Calculated properties

ReS8TaTi2 (#10) was studied in rev-vdW-DF2, where its average volume per atom equals 19 Å³/atom.
Co5Ni (#10) (under biaxial strain of -0.75% in the (001) plane) was studied in DFT-PBEsol, where its average volume per atom equals 10 Å³/atom.
Within DFT-PBE, zinc-blende GaN (#216) (uniaxial ε_[001] = +2.4%, ε_⊥ = 0) is found to have a mean NN distance of 1.986 angstrom, a minimum first-shell coordination distance d_min of Ga of 1.986 angstrom and a longest Ga bond length in the first coordination shell of 1.986 angstrom.
Cr6RuRhN2 (P4/mmm) was studied in r2SCAN+rVV10 (remark: doubtful: it includes the strain energy of another functional's geometry), where its formation energy per atom equals -0.1 eV/atom.
Ga2AlP3 (Imm2) (+6.75% shear strain between [001] and [100]) was studied in DFT-PBE, where its lowest ω_opt(Γ) (< 0 if imaginary) equals 100.3 cm-1 and its mean electronic dielectric constant ε_∞ equals 9.836.
TaSbO5 (P2/m) was studied in DFT-PBE, where its effective mass of electrons equals 0.35 m0.
Within DFT-PBEsol, AlAsIn5P5 (#156) (+2.4% uniaxial deformation along [1-100]) is found to have a mean strain normal to the load axis of -0.649 %.
Hf3S4Se2 (#164) (sheared by +1.5% between the [0001] and [1-100] axes) was studied in rev-vdW-DF2 (remark: doubtful: the gap is so narrow that the bands may be crossed or inverted), where its calculated energy gap equals 0.1 eV.
Cu5Ir (#166) was studied in WC, where its density of states within about 0.2 eV of the Fermi energy equals 0.627 states/eV per atom.
GdLaSi4 (#119) was studied in MACE-MPA-0 (machine-learned potential), where its C44 equals 47.35 GPa, its isotropic Poisson ratio (VRH) equals 0.290, its polycrystalline P-wave velocity equals 5.056 km/s, its polycrystalline transverse sound velocity equals 2.747 km/s and its elastic-constant Debye temperature T_D equals 334.2 K.
Within HSEsol, Pb3SSe2 (#12) (under biaxial strain of +3.6% in the (001) plane) is found to have a calculated minimum direct band gap of 0.815 eV.
ordered AlAs0.5Sb0.5 (#160) (under biaxial strain of +1.6% in the (10-10) plane) was studied in SevenNet-0 (machine-learned potential), where its average volume per atom equals 27 Å³/atom.
BiSbTe4 (#31) was studied in DFT (LDA) (remark: doubtful: it includes the strain energy of another functional's geometry), where its formation energy per atom equals -0.1 eV/atom.
MoNP3W (#8) was studied in PET-MAD-S 1.6 (machine-learned potential) (remark: without LO-TO splitting), where its top zone-centre optical mode equals 708 cm-1.
Within DFT-PBE, TaW (Cmmm) (on the lattice of HfW) is found to have a polycrystalline transverse sound velocity of 1.788 km/s and an elastic-constant Debye temperature T_D of 227.2 K.
Within DFT-r2SCAN, InGa2AlP4 (Cm) is found to have a calculated energy gap of 1.6 eV.
ordered GaP0.25As0.75 (#160) was studied in DFT-PBE, where its formation energy per atom equals -0.4 eV/atom.
Within DFT-r2SCAN, a sheet of MnI2 (on the lattice of MgI2) is found to have a net spin moment of 1.7 μB per atom.
ordered Li0.5Na0.5O (#123) was studied in DFT-PBEsol, where its density of states within about 0.2 eV of the Fermi energy equals 2.013 states/eV per atom.
A sheet of AlB3N2P2 was studied in DFT-HSE06, where its calculated energy gap equals 2.6 eV.
NbS3SeW (#12) (under biaxial strain of +0.75% in the (100) plane) was studied in PBE+D3(BJ), where its longest Se bond length in the first coordination shell equals 2.578 angstrom and its lattice strain perpendicular to the (100) planes equals -0.183 %.
Within DFT-PBEsol, AlAsGaN (#156) (remark: without LO-TO splitting) is found to have a top zone-centre optical mode of 657 cm-1.
Within r2SCAN+SOC, α-Sn (Fd-3m) is found to have an average volume per atom of 35 Å³/atom. In the lab, Sn (Fd-3m) shows a volume of 34.19 Å³/atom (diffraction).
Within SCAN, Cu3PdV3Zn (#99) is found to have a density of states within about 0.2 eV of the Fermi energy of 0.618 states/eV per atom.